First-principles data

According to DFT (r2SCAN), YWAs3 (yttrium tungsten arsenide) (P2_1/m) (biaxially strained by -1.5% in the (001) plane) has a longest W bond length in the first coordination shell of 2.627 Å and an out-of-plane strain ε⊥ for the (001) orientation of 1.134 %. At the optB86b-vdW level, AsLu2Te (P-3m1) shows a density of states N(E) averaged over approximately EF ± 0.4 eV of 0.382 states/eV per atom. According to DFT-PBEsol, Ag2GaO4 (silver gallium oxide) (I4_1/a) (remark: doubtful: the average over energy may be far from the value at the Fermi level itself, and can even change the other way) has a density of states N(E) averaged over approximately EF ± 0.4 eV of 0.496 states/eV per atom. According to DFT-PBEsol, double perovskite Ba2CdO6W (P = 3 GPa) has a wavenumber of the lowest-lying optical phonon at the Brillouin zone centre (negative if imaginary) of -111.6 cm-1, a relative permittivity εr (electronic contribution, averaged over directions) of 4.862, a direction-averaged n(0) of 2.205 and an optical birefringence (extraordinary minus ordinary) of 0.000. At the HSE06+D3(BJ) level, C18H12N2Se2 (C2) (remark: doubtful: it includes the strain energy of another functional's geometry) shows an E_f of 0.10 eV/atom. According to DFT (r2SCAN), the Ru-Ni-Cu-Al compound RuNiCu5Al (Pmm2) has a unit-cell edge length a of 4.164 Å, a lattice parameter b of 5.161 Å, a lattice parameter c of 4.446 Å, a crystal density of 8.767 g/cm3 and an avg. NN distance rNN of 2.505 Å. According to DFT (r2SCAN), Zr5TaGe4 (zirconium tantalum germanide) (P4/m) (biaxially strained by +2% in the (001) plane) has an elastic strain energy of 12.20 meV/atom and a mean in-plane normal stress in the tension-positive convention of 4.725 GPa. At the PET-OMat-S (machine-learned potential) level, In2Ga2ZnCuO8 (Pm) shows a volume per atom of 12.1 Å³/atom. According to DFT-PBEsol, In5S4Si (I4/m) has a density of states N(E) averaged over approximately EF ± 0.2 eV of 0.242 states/eV per atom. At the DFT (r2SCAN) level, MgHg4Zn2Te7 (magnesium mercury zinc telluride) (Imm2) shows an average electron effective mass of 0.04 m₀. According to rev-vdW-DF2, TiMnTe4 (titanium manganese telluride) (C2/m) has an E_f of -0.43 eV/atom. At the PBEsol+D3(BJ) level, AsFO (Cc) (biaxially strained by +1% in the (100) plane) shows an average electron effective mass of 0.86 m₀. According to DFT (r2SCAN), the Ti-Ni-Zn compound Ti3Ni2Zn (P4/mmm) (strained +2.25% in shear between [001] and [110]) has a density of states N(E) averaged over approximately EF ± 0.2 eV of 1.250 states/eV per atom, an elastic strain energy of 1.204 meV/atom and a shear stress component of 1.217 GPa. At the DFT (r2SCAN) level, Rb2MoWCl12 (R-3m) (+3% biaxial strain in the (0001) plane) (remark: doubtful: the average over energy may be far from the value at the Fermi level itself, and can even change the other way) shows a density of states N(E) averaged over approximately EF ± 0.4 eV of 0.465 states/eV per atom. According to DFT-PBEsol, pyrochlore indium germanate (-1.2% strain applied along the [110] axis) has a volume per atom of 10.5 Å³/atom. As measured, unstrained In2Ge2O7 (C2/m) has a volume of 12.73 Å³/atom (300 K, diffraction). At the BEEF-vdW level, V3W2 (R-3m) shows a density of states N(E) averaged over approximately EF ± 0.2 eV of 1.151 states/eV per atom. At the HSE06+D3 level, Rn (P6_3/mmc) shows a calculated E_gap of 6.07 eV. According to DFT-PBEsol, the Ru-Au compound Ru4Au5 (I4/mmm) has a wavenumber of the lowest-lying optical phonon at the Brillouin zone centre (negative if imaginary) of 76.12 cm-1. At the DFT-PBEsol level, Cd2Cu4HfS8Sn (Amm2) shows a volume per atom of 20.7 Å³/atom. At the PET-OMat-S (machine-learned potential) level, the Sc-Pt-In compound ScPt5In2 (I4/mmm) shows an E_f of -0.69 eV/atom. According to hybrid DFT (HSE06), ludlockite As10Fe4O22Pb (biaxially strained by -1% in the (001) plane) (remark: not the ground state) has a maximum site-projected spin moment of 4.203 μ_B. According to hybrid DFT (HSE06), CsFeF6 (cesium iron fluoride) (R-3) has a calculated E_gap of 3.58 eV. At the DFT (LDA) level, MnAsS4 (C2/m) (spins up-up-down) shows a total magnetic moment per atom of 0.12 μ_B/atom. According to N12, FeCoSi (iron cobalt silicide) (Pnma) (biaxially strained by +1.2% in the (010) plane) has a density of states N(E) averaged over approximately EF ± 0.4 eV of 1.194 states/eV per atom, a spin polarization near the Fermi level of -29.16 % and a maximum site-projected spin moment of 1.402 μ_B.